SevenNet-l3i5 (machine-learned potential) run on Ca2ZrPt7P3 (I-4m2, No. 119) (remark: without LO-TO splitting) finished: maximum zone-center phonon frequency (no LO-TO splitting) = 353 cm^-1
PBEsol+SOC run on KHfS2 (R-3m, No. 166) finished: D(E) averaged from about 0.2 eV below to about 0.2 eV above EF = 0.390 states/eV per atom, average band velocity magnitude at EF = 5.385 10⁵ m/s
HLE17 run on AgAu3Al4O8 (Imm2, No. 44) (remark: doubtful) finished: hole effective mass (harmonic mean over directions) = 0.812 mₑ
DFT-PBEsol run on CdZnTiSe4 (I-4, No. 82) finished: hole effective mass (harmonic mean over directions) = 0.698 mₑ
DFT-PBEsol run on manganese tetraboride (MnB4) (Immm, No. 71) finished: lattice parameter a = 2.935 angstrom, b lattice parameter = 4.592 angstrom, c = 5.351 angstrom, density ρ = 4.521 g/cm³, avg. NN distance rNN = 1.774 angstrom, shortest center-to-vertex distance in the Mn coordination polyhedron = 2.048 angstrom [measured: MnB4 (monoclinic): density = 4.45 g/cm³ (theoretical density)]
DFT (r2SCAN) run on V2Se3 (R-3c) (remark: not the ground state; doubtful) finished: E_form = -0.75 eV atom⁻¹
r2SCAN+rVV10 run on MoW2Se3Te3 (P3m1, No. 156), under 4 GPa pressure finished: lattice parameter a = 3.380 angstrom, c = 19.64 angstrom, density ρ = 9.258 g/cm³, avg. NN distance rNN = 2.614 angstrom, shortest center-to-vertex distance in the Te coordination polyhedron = 2.704 angstrom, maximum first-shell bond length around tellurium = 2.734 angstrom
HSE12s run on SrPd2AsP3 (Imm2, No. 44), (010) plane strained biaxially by +0.8% finished: strain-induced change in total energy = 1.607 meV per atom, average of the two in-plane principal stresses (tension taken as positive) = 1.550 GPa
mBEEF run on Pd8Al (I4/mmm, No. 139), under 6 GPa pressure finished: mean atomic volume = 14.0 Å3/atom
mBEEF run on KVS2O8 (C2/m, No. 12) (remark: doubtful: it includes the strain energy of another functional's geometry) finished: E_form = -2.06 eV atom⁻¹
DFT (r2SCAN) run on KRbU2O6 (Fm-3m, No. 225), uniaxial strain ε = +3% along [111] finished: mean atomic volume = 16.2 Å3/atom
MACE-MPA-0 (machine-learned potential) run on Mn2Fe3Zn3 (Pmmm, No. 47) finished: mean atomic volume = 12.8 Å3/atom
DFT-PBEsol run on elpasolite Rb2KYF6 (Fm-3m, No. 225) finished: E_form = -3.31 eV atom⁻¹
DFT-PBEsol run on Ca6Tl2O (Fm-3m) finished: lowest ω_opt(Γ) (< 0 if imaginary) = -40.97 cm^-1
SevenNet-l3i5 (machine-learned potential) run on SbSeO (I4/mmm) finished: mean atomic volume = 19.6 Å3/atom
DFT (r2SCAN) run on K2LiScBr6 (P4/mbm, No. 127) finished: E_form = -2.01 eV atom⁻¹
DFT-PBEsol run on Au3Cu (Pmmn, No. 59) finished: mean atomic volume = 15.7 Å3/atom [measured: Au3Cu (Pm-3m): volume = 15.58 Å³/atom (diffraction)]
revTPSS run on Nb3MoRu2 (P4/mmm, No. 123), uniaxial strain ε = +0.75% along [001] finished: strain-induced change in total energy = 0.659 meV per atom, uniaxial tensile stress (negative in compression) = 2.159 GPa
SevenNet-0 (machine-learned potential) run on Zr2Sc4FeAs2 (Amm2, No. 38) (remark: doubtful: it relaxed to a cell whose proportions differ from the given one's by over 8%) finished: lowest ω_opt(Γ) (< 0 if imaginary) = 88.29 cm^-1
hybrid DFT (HSE06) run on PtS2 (P63mc) finished: calculated band-gap energy = 1.55 eV [measured: PtS2 (P-3m1): band gap = 0.95 eV (layer-type structure)]
rMS-RPBEl run on SrMg5Sn2O (Cm, No. 8) finished: mean atomic volume = 22.3 Å3/atom
HSE06+D3(BJ) run on Ca2MnO3Br (P4/nmm, No. 129) (remark: not the ground state; doubtful) finished: calculated band-gap energy = 1.34 eV
SCAN run on CaRh5 (P6/mmm, No. 191) finished: D(E) averaged from about 0.2 eV below to about 0.2 eV above EF = 1.337 states/eV per atom
BLYP run on Ag5BiO5 (C2/m, No. 12), (001) plane strained biaxially by +0.8% finished: D(E) averaged from about 0.4 eV below to about 0.4 eV above EF = 0.386 states/eV per atom
DFT (r2SCAN) run on palladium(II) bromide (PdBr2) (Pa-3, No. 205) finished: mean atomic volume = 22.9 Å3/atom [measured: PdBr2 (C2/c): volume = 27.39 Å³/atom (diffraction)]
N12 run on ZnMoF6 (R-3) finished: maximum local spin moment = 1.663 μB
CHGNet 0.3.0 (machine-learned potential) run on Mn2CoSi3 (Cmmm) (remark: doubtful: it relaxed to a cell whose proportions differ from the given one's by over 8%) finished: mean atomic volume = 13.4 Å3/atom
vdW-DF2 run on ZnRhTe (F-43m), +2.4% biaxial strain in the (110) plane (remark: doubtful: the differences between the cells may be largely numerical noise or rounding) finished: D(E) averaged from about 0.2 eV below to about 0.2 eV above EF = 0.607 states/eV per atom
DFT (r2SCAN) run on Cd3Zn2Se4Te (Imm2, No. 44) finished: lattice parameter a = 4.243 angstrom, b lattice parameter = 21.56 angstrom, c = 5.965 angstrom, density ρ = 5.547 g/cm³, avg. NN distance rNN = 2.552 angstrom
MACE-MPA-0 (machine-learned potential) run on Co12Ag3Pd (P-6m2) finished: c44 = 49.27 GPa, νH = 0.315, longitudinal wave velocity of the polycrystalline aggregate = 5.190 km/s, shear sound speed (polycrystalline) = 2.695 km/s, Debye characteristic temperature from elastic data = 385.1 K
SevenNet-l3i5+D3(BJ) (machine-learned potential) run on Zn2SnGeP4 (C2, No. 5), ordered C2 structure finished: mean atomic volume = 21.0 Å3/atom
DFT (r2SCAN) run on Ti2FeCo2 (Immm) (remark: doubtful: it includes the strain energy of another functional's geometry) finished: E_form = -0.10 eV atom⁻¹